Computed values

When R8 tin is calculated with DFT (r2SCAN), the Debye temperature derived from elastic moduli is 208.3 K. Measurements on Sn (phase not stated) find a Debye temperature of 200 K (low-temperature limit).
We ran DFT (PBEsol) on TaZn3 in Pm-3m and found that its volume per atom is 14 Å³/atom.
We ran PET-OMat-S (machine-learned potential) on NbAs in I41md (-1.5% biaxial strain in the (100) plane) and found that its volume per atom is 18 Å³/atom. Experiment gives unstrained NbAs (I41md) a volume of 17.39 Å³/atom (diffraction).
When TiRu3O8 in P2/m, #10 ((001) biaxial strain, ε = -2%) is calculated with DFT (PBEsol), the volume per atom is 10 Å³/atom.